Calculated properties

* MgWO4 (magnesium tungsten oxide) [#141], (110) facet, film 4.8 angstroms in thickness: DFT (PBEsol) calculated band gap E_g 3.57 eV [observed: bulk MgWO4 (P2/c): band gap = 4.95 eV (77 K, excitation threshold of thermally stimulated luminescence)]
* GaAlP2 [R3m], (11-20) surface, 3.9 Å film: DFT (PBEsol) E_vac − E_CBM 3.85 eV
* B1 hafnium mononitride, (001) facet, film 6.8 angstroms in thickness: DFT (PBEsol) surface energy per unit area 1.71 J m⁻²
* InN3ScY [#44], (010) facet, film 4.7 angstroms in thickness: HSE06 hybrid DFT ionization potential (IP) 4.31 eV
* simple cubic Ge [Pm-3m], neutral Ge vacancy, 32-atom cell, from the pure elements: GFN1-xTB (tight binding) formation energy E_f -0.07 eV [observed: Ge (Fd-3m): vacancy formation energy = 2 eV (quenching)]
* ordered CdSe0.25S0.75 [#221]: revPBE (remark: doubtful: it includes the strain energy of another functional's geometry) E_mix (ref. CdS and CdSe, both Fm-3m) 11.62 meV atom⁻¹
* CrMnSe2 [#164]: PET-OMat-S (machine-learned potential) (remark: not the ground state) average volume per atom 18.9 A^3/atom
* Nb2WCN2 [P3m1], (11-20) surface, 8.8 Å film: DFT (PBE) average distance from each atom to its closest neighbor 2.136 Å, film thickness measured between the outermost atomic centers 7.305 Å, smallest interatomic separation 2.021 Å
* ordered In0.5Ga0.5As [#31], (100) facet, film 8.3 angstroms in thickness: DFT (PBE) ionization potential (IP) 4.85 eV
* Ge2Si3Sn [#156], (11-20) facet, H-terminated 6.1 Å slab: DFT (PBE) surface energy γ relative to the bulk crystal and gas-phase H2 0.157 J m⁻²
* INi2P [#8]: DFT-LDA electronic DOS in a window of about ±0.2 eV centered on the Fermi energy 0.670 states/eV per atom, avg. Fermi velocity v_F 3.613 10⁵ m/s
* BaSi (barium monosilicide) [#63], (001) facet, film 6.1 angstroms in thickness: MACE-MPA-0 (machine-learned potential) surface energy per unit area 0.48 J m⁻²
* Na2O3Zn2 [#14], neutral Zn vacancy (VZn), 28-site supercell, all Δμ = 0 relative to the elemental phases: r2SCAN meta-GGA formation energy E_f 5.20 eV
* ordered Zr0.5Ti0.5Si [#31]: r2SCAN meta-GGA (remark: without LO-TO splitting) ω_max(Γ) 431 cm-1
* SiGe [Ama2], (100) surface, 9.8 Å film, hydrogen-capped: DFT (PBEsol) calculated band gap E_g 0.90 eV [observed: Si0.5Ge0.5 (alloy, amorphous): optical gap = 1.45 eV (film, hydrogenated a-Si,Ge:H, about 50 at.% Ge, glow discharge, Tauc plot)]
* ordered Cd0.75Hg0.25S0.25Te0.5Se0.25 [#8]: Stillinger-Weber (force field) K_0 48 GPa